Computed values

crystal & space group & case & functional & remark & result & lab value \\
\hline
YbMg2Bi2 & P-3m1 & -2.4% biaxial strain in the (0001) plane & PBE & - & unit-cell edge length a 4.651 Å; lattice parameter c 7.775 Å; volumetric mass density 7.291 g/cm3; mean nearest-neighbour (NN) spacing 2.967 Å; d$_{min}$(Bi–first shell) 2.894 Å; distance from Bi to its farthest first-shell neighbor 3.256 Å & unstrained YbMg2Bi2 (P-3m1): a = 4.732, c = 7.652 Å (single crystal, single-crystal X-ray diffraction at 200 K) \\
ordered Sr$_{0.5}$Ca$_{0.5}$HfO$_3$ & I$\bar{4}$2m, No. 121 & (001) plane strained biaxially by -3.6%, remaining dimensions unchanged & PET-MAD-S 1.6 (machine-learned potential) & - & strain energy E$_s$ 42.83 meV per atom; avg. in-plane stress (+ = tension) -15.62 GPa & - \\
ScCu2InO4 & P-3m1 & +2% biaxial strain in the (0001) plane & MACE-MPA-0 (machine-learned potential) & - & volume per atom 14.1 A^3/atom & - \\
RuTiBa$_2$O$_6$ & Fm$\bar{3}$m, No. 225 & - & PBEsol & - & shear modulus (VRH average) 107.5 GPa; VRH-averaged elastic modulus E 269.6 GPa; Poisson's ratio (Voigt–Reuss–Hill average) 0.254; longitudinal sound velocity v$_l$ (polycrystalline) 6.938 km s⁻¹; transverse sound velocity v$_t$ of the polycrystalline aggregate 3.986 km s⁻¹; Θ$_D$ (elastic) 564.2 K & - \\
CaZn2 & Imma & - & PET-MAD-S 1.6 (machine-learned potential) & - & volume per atom 20.5 A^3/atom & - \\
CuNiCo & P3m1, No. 156 & ε = -3% along [1$\bar{1}$00], all other strain components zero & PBE & - & magnetization M 0.71 μ_B/atom & - \\
MnZrO3 & R-3 & -0.8% uniaxial strain along [1-100] & PBEsol & - & magnetization M 0.00 μ_B/atom & - \\
ordered Sn$_{0.375}$Si$_{0.625}$ & Cmm2, No. 35 & uniaxial strain ∥ [100]: -1% & PBEsol & - & strain energy E$_s$ 0.901 meV per atom; uniaxial stress (tension positive) -0.997 GPa & - \\
IrNi3Cu2Al4 & P3m1 & - & PET-OMat-S (machine-learned potential) & without LO-TO splitting & ω$_{max}$(Γ) 380 cm^-1 & - \\
Nb$_2$GeO$_6$ & P$\bar{3}$m1, No. 164 & - & PBEsol & - & softest optical mode frequency at q = 0 (negative if unstable) -91.87 cm^-1 & - \\
VOTe & Pmn21 & on the lattice of VOSe & PBEsol & - & electronic density of states near the Fermi level (within about 0.2 eV) 0.574 states/eV per atom; spin polarization near E$_F$ 38.63 %; maximum site-projected spin moment 1.569 μ_B & - \\
Ba$_3$Ge$_2$ & P4$_3$2$_1$2, No. 96 & lattice fixed to that of Ba$_3$Sn$_2$ & HSE06 & doubtful: the step to a band edge, which was taken from another method's bands, may not hold here & theoretical E$_g$ 0.62 eV & - \\
Ge5Si2C3 & Cm & at 12 GPa & LDA & - & electronic density of states near the Fermi level (within about 0.2 eV) 0.234 states/eV per atom & - \\
SnCs$_4$PI$_3$ & P$\bar{6}$m2, No. 187 & uniaxial strain ∥ [0001]: +1.5% & PBE+D3 & - & uniaxial stress (tension positive) 0.639 GPa & - \\
InB2AlN4 & P-4m2 & - & LDA & doubtful & hole effective mass (harmonic mean over directions) 0.689 m_e & - \\
TiPbO$_2$Te & P4mm, No. 99 & - & PBEsol & - & elastic stiffness constant C$_{13}$ 67.69 GPa; elastic stiffness constant C$_{33}$ 107.1 GPa; elastic stiffness constant C$_{44}$ 21.03 GPa; Poisson's ratio (Voigt–Reuss–Hill average) 0.334; longitudinal sound velocity v$_l$ (polycrystalline) 4.461 km s⁻¹; transverse sound velocity v$_t$ of the polycrystalline aggregate 2.226 km s⁻¹ & - \\
ordered Mg$_{0.4}$Zn$_{0.6}$S$_{0.8}$Se$_{0.2}$ & R3m, No. 160 & (0001) plane strained biaxially by +3% & PBEsol & - & unit-cell edge length a 4.029 Å; lattice parameter c 46.84 Å; volumetric mass density 3.420 g/cm3; mean nearest-neighbour (NN) spacing 2.373 Å; d$_{min}$(Mg–first shell) 2.437 Å; distance from Mg to its farthest first-shell neighbor 2.585 Å & - \\
LaBiAl2O6 & P-3m1 & - & MACE-MPA-0 (machine-learned potential) & - & volume per atom 13.4 A^3/atom & - \\
TiMo & P4/mmm & - & PBEsol & - & magnetization M 0.00 μ_B/atom & - \\
pentaniobium trisilicide & I4/mcm, No. 140 & - & PBE & - & volumetric mass density 7.031 g/cm3; mean nearest-neighbour (NN) spacing 2.573 Å; unit-cell edge length a 6.597 Å; lattice parameter c 11.91 Å; average distance from the Nb site to its first coordination shell 2.876 Å & density = 7.15 g/cm³ (β, W5Si3 type), a = 6.571, c = 11.889 Å (α, Cr5B3 type) \\
SnVS$_4$ & P2/m, No. 10 & (100) plane strained biaxially by -1.5% & PBE+D3(BJ) & - & magnetization M 0.12 μ_B/atom & - \\
ordered CdCl$_{1.5}$Br$_{0.5}$ & P$\bar{6}$m2, No. 187 & - & PET-OMAD-S+D3(BJ) (machine-learned potential) & - & softest optical mode frequency at q = 0 (negative if unstable) -27.46 cm^-1 & - \\
ordered Mg$_{0.75}$Zn$_{0.25}$O & R$\bar{3}$m, No. 166 & (10$\bar{1}$0) plane strained biaxially by -2.25% & optB88-vdW & - & theoretical E$_g$ 3.46 eV & - \\
wurtzite GaN & P63mc & - & PBE+D3(BJ) & - & volume per atom 11.5 A^3/atom & volume = 11.52 Å³/atom (diffraction) \\